Computed values

## Pt1 Te1 (P42/m)
DFT-r2SCAN results
volume per atom: 24.1 A^3/atom
experiment: Pt1 Te1 (P63/mmc): volume 19.93 Å³/atom (diffraction)

## Rb1 Sn1 Te2 (I4/mcm), on the lattice of KSnTe2
DFT-HSE06 results
theoretical VBM–CBM gap: 0.00 eV

## CoNi5 (Cmmm)
EAM (force field) results
incompressibility: 180 GPa

## Na1 S4 U1 (R-3m)
SevenNet-l3i5 (machine-learned potential) results
remark: without LO-TO splitting
highest optical phonon frequency at Γ: 321 1/cm